Simulation summary

Task: estimate the HSE06 hybrid DFT result for SrCo3Ga2 in P6/mmm (on the lattice of SrIr3Ga2) (remark: doubtful).
Answer: lowest optical phonon at the zone centre (negative if imaginary) 84.03 cm⁻¹

Measurements on SnPb2Se3 (alloy, Fm-3m) find a band gap of 0.1 eV (film, doped, 2 K, infrared Landau-level magneto-spectroscopy).
Task: estimate the rMS-RPBEl result for SnPb2Se3 in P-3m1 (remark: doubtful: the gap is so narrow that the bands may be crossed or inverted).
Answer: computed smallest direct gap 0.122 eV

Q: What does RPA@r2SCAN give for Ta₃Sb (tantalum antimonide) in Pm3̄m?
A: The energy of formation is -0.08 eV per atom.

Task: estimate the r2SCAN meta-GGA result for SnPb₂SeS₂ in C2/c (remark: without LO-TO splitting).
Answer: top optical phonon 211 cm⁻¹

In the lab, unstrained BN (wurtzite, P63mc) shows a = 2.55 Å (300 K) and a density of 3.48 g/cm³ (300 K).
Task: estimate the r2SCAN meta-GGA result for w-BN (uniaxial [112̄0] strain of -4.5%).
Answer: lattice constant a 2.530 Å, lattice constant c 4.220 Å, density 3.619 g/cm³, mean distance to the nearest neighbour 1.524 Å, shortest distance from N to its first shell of neighbours 1.524 Å and longest distance from N to its first shell of neighbours 1.578 Å

Task: estimate the AM05 result for BaSi₆N₈O in Imm2 (at 9 gigapascals).
Answer: computed smallest direct gap 4.454 eV

Q: What does r2SCAN+SOC give for PdCu₄ intermetallic in I4/m (uniaxial [001] strain of +1.5%)?
A: The density of states within about 0.2 eV of the Fermi level is 0.309 states/eV per atom, the energy relative to the unstrained cell is 0.677 meV/atom and the uniaxial stress, positive in tension is 1.206 GPa.

Task: estimate the r2SCAN meta-GGA result for TiNiSi₄ (titanium nickel silicide) in R3̄m (uniaxial [112̄0] strain of -1.5%).
Answer: lattice constant c 22.73 Å, density 4.174 g/cm³, mean distance to the nearest neighbour 2.351 Å, shortest distance from Si to its first shell of neighbours 2.276 Å, longest distance from Si to its first shell of neighbours 3.006 Å and mean transverse strain 0.426 %

Task: estimate the r2SCAN meta-GGA result for Sr₃Ti₂SnO₉ (strontium titanium tin oxide) in P3̄m1.
Answer: lowest optical phonon at the zone centre (negative if imaginary) 65.67 cm⁻¹, mean electronic relative permittivity 4.836, long-wavelength refractive index (mean over directions) 2.199 and birefringence (extraordinary less ordinary index) -0.020

Q: What does PET-MAD-S 1.6 (machine-learned potential) give for In4NPAs2 in P-42m?
A: The lowest optical phonon at the zone centre (negative if imaginary) is 62.27 cm⁻¹.

Task: estimate the r2SCAN meta-GGA result for LiFeHf₂O₆ (lithium iron hafnium oxide) in R3 (fixed LiFeTi₂O₆ cell).
Answer: lowest optical phonon at the zone centre (negative if imaginary) 136.8 cm⁻¹

Q: What does r2SCAN+D4 give for InAlAg₂MgSr in C2/m?
A: The volume is 23.4 Å³ per atom.

Q: What does PET-OMAD-S (machine-learned potential) give for Al₂Ga₃N₅ (aluminum gallium nitride) in Imm2?
A: The volume is 11.0 Å³ per atom.

Experimentally, unstrained AuSe (β, C2/m) has a band gap of 0.7 eV (bulk).
Q: What does rVV10 give for beta-AuSe in C2/m (uniaxial [001] strain of +0.5%)?
A: The computed band gap is 0.00 eV.

Task: estimate the DFT-LDA result for Ga₄InAs₂Sb₃ in Imm2 (+2% (001) biaxial strain) (remark: doubtful: the gap is so narrow that the bands may be crossed or inverted).
Answer: computed band gap 0.05 eV

Task: estimate the DFT (PBEsol) result for V₃MoW intermetallic in Cmcm.
Answer: volume 13.9 Å³ per atom

Task: estimate the LAK result for Al₂InBP₄ in R3m (remark: doubtful: it includes the strain energy of another functional's geometry).
Answer: energy of formation -0.33 eV per atom

Task: estimate the PET-MAD-S 1.6 (machine-learned potential) result for LaInTe2 in R3m.
Answer: lowest optical phonon at the zone centre (negative if imaginary) 44.31 cm⁻¹

As measured, Cu2SiS3 (Cc) has a band gap of 2.56 eV (powder).
Q: What does HSE06 hybrid DFT give for Cu2SiS3 in Cmc21?
A: The computed band gap is 2.49 eV.

Q: What does HSE06 hybrid DFT give for K3ClBr2 in P-3m1 (at 0.5 GPa)?
A: The computed smallest direct gap is 5.796 eV.

Q: What does HSE06 hybrid DFT give for Ga3Al2NSb4 in R3m?
A: The density of states within about 0.2 eV of the Fermi level is 0.089 states/eV per atom.

Q: What does MACE-MPA-0 (machine-learned potential) give for hexagonal Mn₃Ge in P6₃/mmc (uniaxial ε_[0001] = -2.25%, ε_⊥ = 0)?
A: The energy relative to the unstrained cell is 4.769 meV/atom and the uniaxial stress, positive in tension is -5.972 GPa.

Experimentally, Cu2O (Pn-3m) has a band gap of 2.17 eV (cuprite).
Q: What does MS0 give for cuprite (Cu₂O)?
A: The computed band gap is 0.76 eV.

Q: What does PBEsol+SOC give for CdMnTe₂ (cadmium manganese telluride) in Pmm2 (remark: not the ground state)?
A: The net moment is 1.25 μB per atom.